Calculated properties

MoO3 (space group Cmcm), +1% uniaxial strain along [010] by M06 → calculated Eg^dir 2.857 eV; vs expt.: MoO3 (orthorhombic alpha-MoO3, Pnma): smallest direct gap = 3.2 eV (nanostructure, diffuse reflectance spectroscopy)